gas-phase abstraction Ir(EtCp)(chd) + OH → Ir(cyclo[C(CH2CH2)CHCHCHCH])(chd) + H2O, chd: 1,3-cyclohexadiene by ωB97X-D3(BJ) -> first product's Hirshfeld charge on iridium 0.15 e, d(O–H) of the new bond in the second product 0.96 Å, O-H Mayer BO (bond formed, product 2) 1.00, Hirshfeld charge on O in the second product -0.33 e
the reaction cyclo[CH2CH2CH2CH2CH2CH2CH2CH]* → cyclo[CH2CH2CH2CH2CH2CH2CHCH]* + H* on Ru(0001) by harmonic transition-state theory on rev-vdW-DF2 (remark: this method missed its lab check on barriers) -> base-10 logarithm of the forward reaction rate constant in s⁻¹ at 200 °C 12.4, base-10 logarithm of the forward reaction rate constant in s⁻¹ at 300 °C 12.5, base-10 logarithm of the forward reaction rate constant in s⁻¹ at 400 °C 12.7, log10(k_rev/s⁻¹) at 300 °C, per site at unit coverages 5.3
P21/m AuAl(010) with one adsorbed H atom per cell, 160 Å² surface cell, cell with β = 92° by r2SCAN -> mean Al-H nearest-neighbour distance for bonds between added atoms and the substrate 1.59 Å
SiClOC(CH3)(CHC(CH3)(O))* → SiOC(CH3)(CHC(CH3)(O))* + Cl* on Co/Si-terminated CoSi(100) by r2SCAN+rVV10//rev-vdW-DF2 (remark: the same calculation in rev-vdW-DF2 missed its lab check; a lower path, on which other bonds change too, may exist; the slab's lower magnetic state isn't used) -> activation energy from the adsorbed reactant 0.67 eV
vitreous SiO2, one Xe atom, closest guest–host pair Xe···O at 2.79 Å, in one cell's bottleneck, bounded by a ring of 8 Si plus 8 O and centred 2.06 Å from the nearest atom of the glass without the guest by r2SCAN+rVV10 (remark: not checked against measurements; a learned potential made the glass) -> permeation activation energy E_P (maximum along the most favorable pathway through the glass, measured from the free gas) 2.44 eV, energy barrier for diffusion along the easiest path through the glass (highest point minus lowest-energy site) 2.74 eV, ΔZPE (permeation barrier) 0.02 eV
CH2CHCHCH(a) → CHCHCHCH(a) + H(a) on the Si-terminated (111) face of TiSi2, Strukturbericht C54 by r2SCAN+rVV10//rev-vdW-DF2 (remark: not checked against measurements; the surface itself rearranges) -> reaction energy with each species adsorbed separately 0.14 eV
Rh (space group Fm-3m), C trapped at a vacancy, C next to 5 Rh by r2SCAN (remark: rough, from a coarse k-mesh) -> defect relaxation volume 2.3 Å3
the gas-phase dissociative electron attachment e⁻ + V(O)H3 → V(O)H2 + H⁻ by CCSD(T)//ωB97X-D3(BJ) (remark: not checked against measurements; some of this molecule's thresholds have a large triples correction) -> thermochemical threshold at 0 K 1.55 eV
VCl3 (space group R-3) by optB88-vdW//rev-vdW-DF2 (remark: not checked against measurements; has imaginary modes; open d shells are described poorly without a U) -> enthalpy of formation -1.5 eV atom⁻¹ [measured: formation enthalpy -580.8 kJ/mol, or -1.505 eV/atom (298 K, standard value quoted from the CRC Handbook)]
L12 Sn3La by RPBE (remark: not checked against measurements; the lattice has imaginary phonons at 295 K in one or more functionals) -> ρ₀λ figure of merit in the constant-mean-free-path approximation 9.97 ×10⁻¹⁶ Ω m²
clean Pt(111) surface, one impact of a neutral 6.8 eV Xe atom, incidence angle 30° from the surface normal, impact parameters 1.00 and 1.90 Å to two top-layer Pt atoms, slab at 0 K by r2SCAN molecular dynamics (remark: one trajectory, not a mean) -> maximum Xe penetration depth (measured from the highest target atom, negative above it) -1.67 Å, minimum projectile–Pt distance along the trajectory 2.13 Å, max. recoil energy (target Pt atoms) 2.35 eV
CO adsorbed on Mo(110) already carrying 10.7 N adatoms per square nanometre, surface cell area 1.12 nm² by rev-vdW-DF2 (remark: the layer has a lower arrangement that the search missed) -> d(C_ads–Mo_surf), shortest 2.06 Å, intra-adsorbate C–O bond length 1.15 Å